{"formula": "Y4Ag2InGa", "sg": "No. 166", "case": "neutral Y vacancy defect (14-fold site), relative to the pure elements, supercell of 32 atoms", "xc": "r2SCAN meta-GGA", "E_form [eV]": 1.9}
{"formula": "Cu2CdSiSe3Te", "sg": "Cm", "case": "(010) surface, 8.2 Å film", "xc": "HSE06 hybrid DFT", "surface energy [J/m²]": 0.4}
{"formula": "Au5Ag", "sg": "No. 38", "case": "neutral Ag vacancy defect, 36-atom supercell", "xc": "OFR2", "average DOS within approximately ±0.4 eV of the Fermi level [states/eV per atom]": 0.310}
{"formula": "HgZnSTe", "sg": "No. 8", "xc": "PET-MAD-S 1.6+D3(BJ) (machine-learned potential)", "volume per atom [Å3/atom]": 27}
{"formula": "BaBi2O6", "sg": "No. 162", "xc": "HSE06 hybrid DFT", "calculated band-gap energy [eV]": 3.0, "experimental value": "band gap = 2.6 eV (powder, 295 K, diffuse reflectance)"}
{"formula": "LaSc2Ga2", "sg": "No. 139", "xc": "PET-OMAD-S (machine-learned potential)", "remark": "without LO-TO splitting", "ω_max(Γ) [1/cm]": 209}
{"formula": "Ga2Sn2Bi", "sg": "No. 127", "xc": "r2SCAN meta-GGA", "volume per atom [Å3/atom]": 25}
{"formula": "Ag3Te2 (1 0 1) surface", "sg": "No. 113", "case": "film 8.3 angstroms in thickness", "xc": "DFT-LDA", "workfunction [eV]": 5.4}
{"formula": "potassium borohydride (KBH4)", "sg": "No. 137", "case": "(0 0 1) facet, film 9.8 angstroms in thickness", "xc": "DFT-LDA", "conduction band minimum below the vacuum level [eV]": 1.3}
{"formula": "ScGaO3 (0 0 1) surface", "sg": "No. 15", "case": "film 5.3 angstroms in thickness", "xc": "TM", "ionization energy [eV]": 6.3}
{"formula": "La2Fe2P2N", "sg": "C2/m", "case": "(110) surface, 3.5 Å film", "xc": "AM05", "workfunction [eV]": 2.2}
{"formula": "YAlC", "sg": "Cmcm", "xc": "DFT (PBEsol)", "remark": "without LO-TO splitting", "ω_max(Γ) [1/cm]": 608}
{"formula": "RhPt5Zn6", "sg": "No. 10", "case": "neutral Pt vacancy defect (next to 4 Pt and 8 Zn), 24-atom supercell", "xc": "r2SCAN meta-GGA", "average DOS within approximately ±0.4 eV of the Fermi level [states/eV per atom]": 0.262}
{"formula": "NbMoNi2Al4", "sg": "No. 115", "case": "neutral Al-on-Ni antisite, 32-atom supercell", "xc": "r2SCAN meta-GGA", "mean outward displacement of first-shell atoms from the defect site [Å]": 0.047, "max. displacement of host atoms [Å]": 0.091}
{"formula": "PdNi3", "sg": "P4/mmm", "case": "(110) surface, 7.3 Å film", "xc": "r2SCAN meta-GGA", "remark": "doubtful: it includes the strain energy of another functional's geometry", "surface energy [J/m²]": 2.1}
{"formula": "Mg4ScSe5", "sg": "No. 139", "case": "Cd at the Mg position (site 2 of 2), site fraction 1/20", "xc": "DFT (PBEsol)", "substitutional energy [eV]": 1.5}